r2SCAN meta-GGA gives the Mn-Co-Ga compound Mn4Co5Ga (No. 123) a volume per atom of 11.6 Å^3/atom. r2SCAN meta-GGA gives Ca2MnO4 (I4/mmm) a volume per atom of 11.5 Å^3/atom. r²SCAN+rVV10 predicts that Ag2HgSnSe2S2 (No. 5) has a volume per atom of 25.9 Å^3/atom. r2SCAN meta-GGA predicts that sodium silver oxide (Na3AgO2) (No. 72) has a volume per atom of 14.4 Å^3/atom. In the lab, it shows a volume of 14.74 Å³/atom (diffraction).